Simulation summary

compound & symmetry & experiment & functional & atomic volume [Å^3/atom] \\
\hline
Ta2Se & P4/nmm & volume 18.67 Å³/atom (diffraction) & rev-vdW-DF2 & 18.9 \\
AuCN & P6mm & - & rev-vdW-DF2 & 17.0 \\
CaBi4O9 & Cmc21 & - & HSE06 & 14.5 \\
MgZnSnO4 & Imma & - & r2SCAN+rVV10 & 11.4 \\
ZnBeSe2 & No. 122 & - & r2SCAN & 19.8 \\
ordered Mg0.4Cd0.2Zn0.4Se & No. 44 & - & HSEsol & 24.8 \\
Ta2Nb10RhAu3 & Pmmm & - & r2SCAN & 17.6 \\
LiSr2Ge & R3m & - & rev-vdW-DF2 & 34.5 \\
Sc3GaO6 & No. 148 & - & r2SCAN & 11.4 \\
HfAu2Zn & No. 225 & - & r2SCAN & 17.5 \\
Ca2Pt3Sn5 & Cmc21 & - & r2SCAN & 22.0 \\
Ba2W3O10 & No. 12 & - & r2SCAN+rVV10 & 13.4 \\
FeV2O6 & P-1 & - & r2SCAN+U & 11.2 \\
AgZn2InPo4 & No. 82 & - & r2SCAN & 34.4 \\
AgCu2PS4 & I-42m & - & r2SCAN & 18.4 \\
PdTeI & P42/mmc & - & r2SCAN+rVV10 & 29.4 \\
S12A7 (Sr12Al14O33) & No. 82 & - & r2SCAN+rVV10 & 15.7 \\
zinc orthotitanate (Zn2TiO4) & No. 74 & Zn2TiO4 (P4322): volume 10.81 Å³/atom (diffraction) & r2SCAN & 10.8 \\
KAg3Zn2 & No. 63 & - & r2SCAN & 21.8 \\
Ti6CrRh5 & No. 65 & - & r2SCAN & 14.5 \\
alpha-potassium nitrate & No. 62 & volume 15.96 Å³/atom (298 K, diffraction) & r2SCAN & 15.5 \\
CaIr2Zn9 & No. 141 & - & r2SCAN & 15.7 \\
tin(IV) selenite (Sn(SeO3)2) & No. 14 & - & r2SCAN & 16.7 \\
SiS2 & P42/nmc & SiS2 (I-42d): volume 21.34 Å³/atom (diffraction) & r2SCAN+rVV10 & 20.9 \\
ordered In0.5Ga0.5N & No. 156 & - & HSE06 & 13.4 \\
Mg2AsN3 & No. 36 & - & r2SCAN & 12.0 \\
Sc9Ni5Ge8 & No. 71 & - & r2SCAN & 16.9 \\
Na3MoO3F3 & No. 146 & volume 13.31 Å³/atom (diffraction) & r2SCAN & 13.1 \\
Zn3CoFe8O16 & No. 115 & - & r2SCAN & 10.6 \\
PbGa2O4 & No. 40 & volume 15.07 Å³/atom (diffraction) & r2SCANh & 15.1 \\
InGeTe & No. 166 & - & PBEsol & 30.8 \\
ScNi4As2 & No. 136 & - & r2SCAN & 13.2 \\